Computed values

| Formula | Symmetry | System | Method | Remark | Result | measured |
|---|---|---|---|---|---|---|
| SnPt₂Se₆ | #162 | two-dimensional structure, 1L | r2SCAN+D3(BJ) | - | calculated smallest direct gap 1.907 eV | - |
| AgCuIn₂Te₄ | #121 | - | PET-OMat-S (machine-learned potential) | - | shear modulus (Hill average) 15.39 GPa; Young's modulus (Hill average) 40.90 GPa; elastic constant C11 52.76 GPa; elastic constant C12 34.22 GPa; elastic constant C13 33.35 GPa; elastic constant C33 50.88 GPa | - |
| InMn₂GaO₆ | #146 | - | TASK | doubtful | calculated widest gap near the Fermi level 0.907 eV | - |
| Pd₂Ni₂Zn₃ | #166 | (100) surface plane, film thickness 10.0 Å | r2SCAN | - | density of states within about 0.2 eV of the Fermi level 0.520 states/eV per atom | - |
| Ag₂CuAl₂ | #160 | (112̄0) surface plane, film thickness 5.7 Å | PBEsol | - | density of states within about 0.2 eV of the Fermi level 0.271 states/eV per atom | - |
| Si₃GeC₂ | #36 | - | PET-MAD-S 1.6 (machine-learned potential) | - | bulk modulus 150 GPa | - |
| Cu2HgSnS2Te2 | C2 | - | r2SCAN | - | lattice constant a 12.99 Å; lattice constant b 5.903 Å; lattice constant c 5.924 Å | - |
| Sc₃HfSn₂C₂ | #156 | point defect Sc(Hf)[0], 32-atom supercell, elemental reference states | PET-OMat-S (machine-learned potential) | - | formation energy 0.26 eV | - |
| Li₂YBiTe₄ | #10 | point defect Mg(Bi), 1/4 substitution | HSE06 | - | calculated widest gap near the Fermi level 2.017 eV; calculated gap between filled and empty levels 0.000 eV | - |
| La4Ir8Si7Ge | I-42m | - | r2SCAN | - | calculated band gap 0.00 eV | - |
| IrPd₂Te₆ | #162 | (101̄0) surface plane, film thickness 18.5 Å | PBEsol | - | calculated band gap 0.00 eV | - |
| YZnSn | #194 | point defect Cd(Sn), 1/12 substitution | PET-OMAD-S (machine-learned potential) | - | substitution energy 0.99 eV | - |
| GaBAs₂ | #156 | point defect Zn(Ga), 1/9 substitution | HLE16 | - | calculated gap between filled and empty levels 0.000 eV | - |
| Hf₈Ni₆CuAu | #8 | - | PET-OMat-S (machine-learned potential) | - | volume 16.8 Å³ per atom | - |
| Co₂AlSi₂ | #164 | point defect In(Co), 1/12 substitution | r2SCAN-L | - | density of states within about 0.4 eV of the Fermi level 0.255 states/eV per atom | - |
| GeI₂ | #166 | two-dimensional structure, thickness of 3 layers | rVV10 | - | cleavage energy 0.30 J/m² | - |
| Rh2B | Pnma | (010) surface, 5.7 Å film | MACE-MPA-0 (machine-learned potential) | - | surface energy 2.08 J/m² | - |
| Ag3SbF12 | P-1 | neutral F vacancy (site 2 of 6), 32-atom cell | HSE06 | doubtful | net spin moment of the cell 1 μB | - |
| SrAu₃Sn₃ | #59 | - | PBEsol | without LO-TO splitting | highest zone-center phonon 146 cm⁻¹ | - |
| Ag₄Al₇ | #1 | - | r2SCAN | - | lattice constant a 3.995 Å; lattice constant b 6.460 Å; lattice constant c 7.462 Å | - |
| HfAgZn14 | Amm2 | neutral Zn vacancy (next to 14 Zn), 32-atom cell | PBEsol | - | density of states within about 0.4 eV of the Fermi level 0.300 states/eV per atom | - |
| In₅P₂As₃ | #119 | (100) surface plane, film thickness 4.2 Å | HSE06 | - | calculated band gap 2.24 eV | In5P2As3 (alloy, F-43m): band gap = 0.79 eV (film, 77 K, photoluminescence) |
| Ca₂AsH | #63 | point defect Va(As)[0], 32-site supercell | r2SCAN | - | net spin moment of the cell 1 μB; largest spin moment on one atom 0.046 μB | - |
| Y₄Ru₂Ag | - | film, in (0001) orientation,, thickness ≈ 8 Å, indices referred to the ordered cell, La substituted for the outermost Y | PBEsol | - | work function 2.27 eV | - |